First-principles data

Crystal & Space group & System & Method & Remark & Result & experimental value \\
\hline
(011) β-lithium beryllium silicate surface & - & - & DFT (r2SCAN) & may be polar & surface energy 1.04 J/m2 & - \\
LiGe$_{2}$As$_{3}$ & Cc & - & r2SCAN+rVV10 & - & density 4.62 g/cm³; energy above competing phases 36 meV/atom; cohesive energy 3.35 eV/atom & - \\
L21 Rh$_{2}$NiSn & - & - & DFT (r2SCAN) & - & volume 14.5 Å³/atom & volume = 14.44 Å³/atom (diffraction) \\
(001) Hf$_{2}$SiAs$_{2}$Te surface & P-4m2 & slab: large & RPBE & - & adsorption energy of H by RPBE -0.07 eV; adsorption energy of CO by RPBE -0.48 eV; adsorption energy of H less that of CO by RPBE 0.41 eV & - \\